First-principles data

Crystal  Space group  Case  experiment  Theory  Remark  Result
SnGeBiSb$_{3}$Te$_{8}$  Pm, No. 6  -  -  r2SCAN  -  formation energy -0.01 eV per atom
ZnMgSiO$_{4}$  Imma, No. 74  -  -  PBEsol  -  longest distance from Zn to its first shell of neighbours 2.154 Å
Co2GeSi  P21  -0.8% biaxial strain in the (100) plane  -  PBE  -  energy relative to the unstrained cell 1.583 meV/atom; mean in-plane stress, positive in tension -2.565 GPa
ZnPb$_{2}$F$_{6}$  I4/mmm, No. 139  -  -  r²SCAN+rVV10  -  volume 13.5 Å³ per atom
ordered Sn$_{0.125}$Si$_{0.875}$  Amm2, No. 38  biaxially strained by -1% in the (001) plane  -  GFN1-xTB (tight binding)  -  lowest optical phonon at the zone centre (negative if imaginary) 43.72 cm⁻¹
RbBi2  Fd-3m  on the lattice of CsBi2  -  PBE+D3  doubtful  density of states within about 0.2 eV of the Fermi level 0.675 states/eV per atom
ScGa2AlN4  Cm  -  -  PBE  -  density 5.568 g/cm³; mean distance to the nearest neighbour 2.062 Å; lattice constant a 12.91 Å; lattice constant b 4.366 Å; lattice constant c 8.489 Å; β of the conventional cell 90.03 °
Zr$_{7}$C$_{3}$N$_{4}$  C2/m, No. 12  biaxially strained by +1.6% in the (001) plane  -  PBEsol  -  density of states within about 0.4 eV of the Fermi level 0.273 states/eV per atom
ZrTaTe$_{4}$  P2/m, No. 10  cell parameters taken from TaPtTe$_{4}$  -  PW91  -  density of states within about 0.2 eV of the Fermi level 0.631 states/eV per atom
ordered Zr$_{0.75}$Ti$_{0.25}$Se$_{2}$  P$\bar{4}$3m, No. 215  -  -  PBEsol  -  formation energy -1.04 eV per atom
Ga$_{2}$MnLa  P4/mmm, No. 123  biaxially strained by +1.2% in the (001) plane  -  PBEsol  -  strain normal to the (001) plane -0.821 %
Ti$_{4}$C$_{3}$N  R$\bar{3}$m, No. 166  cell parameters taken from Zr$_{4}$C$_{3}$N  -  PBE  -  density of states within about 0.2 eV of the Fermi level 0.252 states/eV per atom
rock-salt TiN  -  -  bulk modulus = 318 GPa (rock-salt)  LDA  -  bulk modulus 316 GPa
Hf4VCr2N7  C2/m  -  -  PBEsol  doubtful  density of states within about 0.4 eV of the Fermi level 0.450 states/eV per atom; spin polarisation near the Fermi level 23.74 %; largest spin moment on one atom 2.233 μB
Ru$_{4}$GdP$_{12}$  Im$\bar{3}$, No. 204  -  a = 8.037 Å (skutterudite)  PBE+U  -  lattice constant a 8.081 Å
M'-TaYO$_{4}$  -  biaxially strained by +2% in the (010) plane  TaYO4 (M' monoclinic, P2/c): density = 7.55 g/cm³ (lightly doped phosphor); TaYO4 (P2/c): a = 5.109, c = 5.296 Å (powder, synchrotron X-ray diffraction, on the paper's own axes)  PBE  -  lattice constant a 5.247 Å; lattice constant b 5.417 Å; lattice constant c 5.439 Å; density 7.216 g/cm³; mean distance to the nearest neighbour 2.003 Å; shortest distance from Y to its first shell of neighbours 2.349 Å
Cu3S2Se  P-6m2  -  -  PBEsol  -  calculated band gap 0.00 eV
MoW$_{5}$  Cmmm, No. 65  -  -  r2SCAN  -  lattice constant a 3.169 Å; lattice constant b 4.487 Å; lattice constant c 13.44 Å; density 17.64 g/cm³; mean distance to the nearest neighbour 2.743 Å
chalcopyrite CdGeAs$_{2}$  -  -  a = 5.943 Å, density = 5.6 g/cm³ (chalcopyrite, 298 K, crystalline)  r2SCAN  -  lattice constant a 5.985 Å; lattice constant c 11.31 Å; density 5.493 g/cm³; mean distance to the nearest neighbour 2.498 Å
In$_{6}$PAs$_{3}$Sb$_{2}$  Pmm2, No. 25  -  -  HSE06  -  calculated band gap 0.51 eV
cubic TiBaO$_{3}$  Pm$\bar{3}$m, No. 221  -  bulk modulus = 200 GPa (cubic perovskite)  BLYP  -  bulk modulus 148 GPa
WNbTe4  P21/m  -  -  PET-OMat-S (machine-learned potential)  doubtful: it includes the strain energy of another functional's geometry  formation energy -0.23 eV per atom
ZnPtLa$_{2}$  P4/mmm, No. 123  -  -  PBE  -  volume 25.7 Å³ per atom
PbSrHf2O6  Amm2  -  -  HSE06@PBE  -  calculated band gap 4.95 eV
Ni$_{2}$Pd$_{2}$GeSi$_{3}$  Pm, No. 6  -  -  SevenNet-l3i5 (machine-learned potential)  without LO-TO splitting  highest zone-center phonon 351 cm⁻¹
2H-SnS$_{2}$  -  biaxially strained by -1.6% in the (0001) plane  unstrained SnS2 (hexagonal, P-3m1): density = 4.5 g/cm³; unstrained SnS2 (trigonal layered, P-3m1): a = 3.646, c = 5.893 Å (single crystal, single-crystal XRD)  PBE+D3(BJ)  -  lattice constant a 3.609 Å; lattice constant c 5.877 Å; density 4.581 g/cm³; mean distance to the nearest neighbour 2.566 Å; shortest distance from Sn to its first shell of neighbours 2.566 Å; longest distance from Sn to its first shell of neighbours 2.566 Å
CrVCl$_{6}$  -  two-dimensional crystal, in-plane uniaxial ε = +0.5%, ⊥ shortest lattice translation  -  PBE  doubtful: the cells may differ in a second way, such as a distortion that only some of them made, so their differences needn't come from the stated change  energy relative to the unstrained cell -3.881 meV/atom; uniaxial stress, positive in tension 0.250 N/m
NbTiSr$_{2}$O$_{6}$  P4/mmm, No. 123  sheared by +1.5% between the [110] and [001] axes  -  PBEsol  -  calculated band gap 0.00 eV
Zn$_{2}$MgO$_{3}$  Imm2, No. 44  sheared by +3.6% between the [001] and [100] axes  Zn2MgO3 (alloy, P63mc): band gap = 3.99 eV (film, optical transmission)  PBEsol  -  calculated smallest direct gap 1.498 eV
Co$_{3}$RuSi$_{8}$  Cmmm, No. 65  -  -  PBE  -  density of states within about 0.4 eV of the Fermi level 0.420 states/eV per atom
Al$_{3}$BN$_{4}$  Cmc2$_{1}$, No. 36  -  -  PBE+D3(BJ)  -  electron effective mass 0.57 electron masses
ordered PtS$_{0.75}$Se$_{1.25}$  P3m1, No. 156  biaxially strained by -2.4% in the (0001) plane  -  PBE+D3(BJ)  -  density of states within about 0.4 eV of the Fermi level 0.208 states/eV per atom; energy relative to the unstrained cell 14.15 meV/atom; mean in-plane stress, positive in tension -4.960 GPa